Computed values

Task: estimate the r2SCAN+rVV10 result for rhombohedral SnGeTe2 (R3m).
Answer: density 5.97 g/cm3, formation energy ΔE_cp relative to the most competing phases 18 meV atom⁻¹ and atomization energy per atom 3.29 eV/atom

Task: estimate the r2SCAN+rVV10 result for tetragonal Hg2SnSe4 (I-4).
Answer: volume per atom 28.1 Å3/atom
In experiments on it, the volume is 27.55 Å³/atom (diffraction).

Task: estimate the r2SCAN meta-GGA result for orthorhombic SrZn(CN2)2 (Cmc21).
Answer: volume per atom 14.3 Å3/atom

Q: What does r2SCAN meta-GGA give for rhombohedral Sb4Te2Se (R-3m) (temperature: 300)?
A: The thermopower of the undoped material at 300 K agreed on by both scattering models is 108 μV/K.

Q: What does r2SCAN+rVV10, harmonic give for hexagonal ZrTe (P-6m2) (element: Te)?
A: The lowest Γ-point optical phonon frequency (r2SCAN, negative if imaginary) is 203 cm^-1, the highest q = 0 phonon frequency from the analytic part of the r2SCAN dynamical matrix is 207 cm^-1, the r2SCAN minimum phonon frequency ω_min over cell-doubling modes (< 0 if imaginary) is 79 cm^-1, the largest imaginary phonon frequency (r2SCAN, given as negative, 0 if none) is 0 cm^-1, the phonon cutoff frequency from r2SCAN is 221 cm^-1 and the avg. phonon freq. (DFT, r2SCAN) is 155 cm^-1.

Task: estimate the r2SCAN+rVV10 result for orthorhombic Na3PSe2S2 (Fmm2).
Answer: formation energy ΔE_cp relative to the most competing phases 0 meV atom⁻¹

Task: estimate the Boltzmann equation in PET-MAD, on a structure that the potential relaxed and DFT didn't result for cubic Sr3BiN (Pm-3m) (temperature: 300).
Answer: proportion of lattice thermal conductivity due to interband phonon tunnelling at 300 K (Boltzmann transport, machine-learned interatomic potential) 7 %, MLIP-BTE ratio of four-phonon to total scattering for heat-conducting modes at T = 300 K 12 % and phonon mean free path at which the normalized cumulative κ_L reaches 0.5 (BTE with an MLFF, T = 300 K) 7.3 nm

Task: estimate the r2SCAN with independent particles and HSE06's gap, where absorption reaches 1 per μm result for orthorhombic BaCuScSe3 (Cmcm) (remark: by direct transitions alone, 0.70 eV above the indirect gap).
Answer: absorption onset (α = 1 μm⁻¹) 2.15 eV